Simulation summary

At the HSE06 level, SnTe2 (space group Pa-3, cubic) (+1.5% biaxial strain parallel to (111)) shows a mean atomic volume of 37 Å³ per atom.
According to MACE-MPA-0 (machine-learned potential), Mo2RhCo (space group P4/mmm, tetragonal) has a mean atomic volume of 14 Å³ per atom.
According to PBEsol, Al2InAs3 (space group Cmc21) (-1.5% uniaxial strain along [001]) has a mean atomic volume of 24 Å³ per atom.
As measured, CrB (Cmcm) has a volume of 8.50 Å³/atom (diffraction). At the r2SCAN+rVV10 level, CrB (space group Cmcm) shows a mean atomic volume of 8 Å³ per atom.